Task: estimate the r²SCAN result for a neutral W vacancy (site 1 of 4) in W4S5Se3 (space group Cm) (24-atom cell, from the pure elements) (remark: doubtful: it includes the strain energy of another functional's geometry).
Answer: E_form 5.47 eV

Task: estimate the r²SCAN result for a neutral C vacancy in Si5C (space group P-6m2) (36-atom cell, Si-rich).
Answer: E_form 1.51 eV

Task: estimate the PBEsol result for the (10-10) surface of ScAgGe (space group P-62m) (9.8 Å film).
Answer: D(E) averaged from about 0.2 eV below to about 0.2 eV above E_F 0.607 states/eV per atom

Task: estimate the PBE result for Cu3Zn (space group Pmmm) (remark: doubtful: it includes the strain energy of another functional's geometry).
Answer: E_f -0.04 eV/atom
As measured, Cu3Zn (phase not stated) has a formation enthalpy of -30.1 kJ/mol (298 K).

Task: estimate the PBE result for the (010) surface of Bi3SbS3Te3 (space group Cm) (6.3 Å film).
Answer: E_vac − E_VBM 4.77 eV

Task: estimate the PBEsol result for a (100) slab of Pd₃In (t_film ≈ 8 Å, surface ∥ parent {110}_tet).
Answer: lattice parameter along the a axis 4.085 Å, b-axis length 7.495 Å, average nearest-neighbor distance ⟨d_NN⟩ 2.726 Å and distance between the outermost atomic planes 6.144 Å

Task: estimate the EAM (force field) result for Ta8CoNi3 (space group P422).
Answer: average volume per atom 15.5 Å^3/atom

Q: What does PBE give for the (101̄0) facet of hafnium indium carbide MAX phase (space group P6₃/mmc) (8.6 Å thick)?
A: The work function φ is 3.76 eV.

Task: estimate the MACE-MPA-0 (machine-learned potential) result for the (0 1 0) facet of oP10-iron tetraboride (5.3 Å thick).
Answer: γ_surf 3.33 J m-2

Q: What does HSE06 give for the (110) surface of Mg3ZnO4 (space group P4/mmm) (6.4 Å film)?
A: The calculated band gap E_g is 3.79 eV.

Q: What does PBEsol+D3 give for hexagonal In₂TeSe (space group P6₃mc)?
A: The average volume per atom is 31.7 Å^3/atom.

Q: What does PBE give for a neutral Ge vacancy (site 7 of 11) in triclinic Ge₁₁Si (space group P1) (simulation box of 24 atoms)?
A: The calculated energy gap between occupied and unoccupied states is 0.000 eV.

Task: estimate the r²SCAN result for W substituting for Ta in TaPbSe2 (space group P-6m2) (11.1% W) (remark: doubtful).
Answer: D(E) averaged from about 0.4 eV below to about 0.4 eV above E_F 0.308 states/eV per atom

Task: estimate the PBE+D3(BJ) result for an isolated sheet of rhombohedral BiSbSe₂Te (space group R3m) (N = 3 layers) (remark: doubtful).
Answer: E_vac − E_VBM 5.52 eV

Task: estimate the PBEsol result for the (001) surface of GeSiO4 (space group P21) (7.0 Å film).
Answer: average nearest-neighbor distance ⟨d_NN⟩ 1.643 Å, slab thickness between the outermost nuclei 6.514 Å and separation of the closest pair of atoms 1.632 Å

Q: What does r²SCAN give for the (1 0 1) facet of tetragonal Th₂Ga (space group I4/mcm) (9.1 Å thick)?
A: The average nearest-neighbor distance ⟨d_NN⟩ is 3.050 Å, the slab thickness between the outermost nuclei is 7.421 Å and the separation of the closest pair of atoms is 2.894 Å.

Task: estimate the PET-MAD-S 1.6 (machine-learned potential) result for orthorhombic calcium fluoride (space group Pmc2₁).
Answer: E_f -4.06 eV/atom
Experimentally, CaF2 (Fm-3m) has a formation enthalpy of -1220 kJ/mol (298 K).

Q: What does PBE give for the (0 1 0) facet of orthorhombic Ta₆CN₅ (space group Amm2) (4.6 Å thick)?
A: The calculated band gap E_g is 0.00 eV.

Task: estimate the r²SCAN result for a neutral S vacancy (site 1 of 4) in monoclinic ZnCd₃S₄ (space group Cm) (relative to the pure elements, supercell of 32 atoms).
Answer: E_form 2.99 eV

Q: What does PBE give for monoclinic In₂GaAs₃ (space group Cm)?
A: The calculated energy gap between occupied and unoccupied states is 0.019 eV.

Q: What does PBE+D3(BJ) give for an isolated sheet of monoclinic ZrMo₂S₆ (space group Cm) (number of layers: 1)?
A: The average nearest-neighbor distance ⟨d_NN⟩ is 2.427 Å, the distance between the outermost atomic planes is 3.094 Å and the lattice parameter along the a axis is 5.723 Å.

Q: What does PBE+D3(BJ) give for a sheet of WMoO4 (space group Cm) (2 layers)?
A: The average nearest-neighbor distance ⟨d_NN⟩ is 2.030 Å, the distance between the outermost atomic planes is 7.482 Å and the mean interlayer distance is 5.019 Å.

Task: estimate the r²SCAN result for the (0 1 0) facet of monoclinic AuCu₃Sn₄ (space group C2/m) (4.2 Å thick) (remark: doubtful).
Answer: D(E) averaged from about 0.2 eV below to about 0.2 eV above E_F 0.349 states/eV per atom

Task: estimate the PBE+D3(BJ) result for hexagonal indium monotelluride (space group P6₃/mmc).
Answer: average volume per atom 35.4 Å^3/atom
In the lab, InTe (Fm-3m) shows a volume of 29.22 Å³/atom (diffraction).

Q: What does PBEsol give for the (0 1 0) facet of monoclinic In₂GaAl₂P₅ (space group Cm) (7.9 Å thick)?
A: The E_vac − E_VBM is 5.50 eV.

Task: estimate the MACE-MPA-0 (machine-learned potential) result for the (1 0 0) facet of tetragonal iridium oxide (space group P4₂/mnm) (9.1 Å thick).
Answer: γ_surf 1.73 J m-2

Task: estimate the rev-vdW-DF2 result for a neutral Pt interstitial in PtTe2 (space group P-3m1) (27-atom cell, Te-rich) (remark: doubtful: it includes the strain energy of another functional's geometry).
Answer: E_form 2.79 eV

Q: What does LDA give for an isolated sheet of MoSeTe (remark: doubtful)?
A: The electron affinity (EA) is 4.37 eV.

Q: What does PBEsol give for the (10-10) surface of CuAl3 (space group P-3m1) (9.7 Å film)?
A: The work function φ is 4.11 eV.

Task: estimate the PBE+D3(BJ) result for an isolated sheet of trigonal triniobium octachloride (space group P3̄m1) (number of layers: 1).
Answer: work function φ 4.57 eV

Q: What does PBE give for a substitutional Zn impurity at the Al site in theta-Al₂Cu (1-in-16 replacement)?
A: The energy of substitution is 0.33 eV.

Task: estimate the PBEsol result for a neutral Si-on-C antisite defect (next to 3 Si and 1 Ti) in hexagonal TiSiC₂ (space group P6₃mc) (simulation box of 32 atoms).
Answer: mean radial shift ⟨Δr⟩ of the defect's first neighbours (negative if inward) 0.282 Å and largest host-atom relaxation distance 0.724 Å